Computed values

According to HSE06, RbAuBr₃ (I4/mmm, no. 139) has a calculated Eg^dir of 0.62 eV. At the PBE level, LiCuMnS2 (P-4m2) shows a calculated Eg^dir of 1.77 eV. According to HSE06, LiScO2 (I41/amd) has a calculated Eg^dir of 5.78 eV. At the r2SCAN level, LiCuFe2S4 (P-1) shows a calculated Eg^dir of 1.02 eV. According to HSE06, Li₃OF (Cmcm, no. 63) has a calculated Eg^dir of 5.81 eV. At the HSE06 level, 4H-lead diiodide (P6₃mc, no. 186) shows a calculated Eg^dir of 2.92 eV. In experiments on PbI2 (P63mc), the band gap is 2.46 eV (nanostructure, 6 nm, band-edge photoluminescence peak wavelength). According to HSE06, Na4ZnO3 (P-1) has a calculated Eg^dir of 3.01 eV. According to r2SCAN, tolbachite (copper dichloride) (C2/m, no. 12) has a calculated Eg^dir of 1.26 eV. At the r2SCAN+U level, Sr₂Mn₃O₈ (C2/m, no. 12) shows a calculated Eg^dir of 1.99 eV. At the r2SCAN level, Ca₅Ni₂O₈ (Immm, no. 71) shows a calculated Eg^dir of 1.37 eV. According to HSE06, SrThBr₆ (Pmma, no. 51) has a calculated Eg^dir of 3.81 eV. At the HSE06 level, Li4SiO4 (P42/nmc) shows a calculated Eg^dir of 7.15 eV and a density ρ of 2.17 g cm⁻³. As measured, Li4SiO4 (P21/m) has a density of 2.33 g/cm³.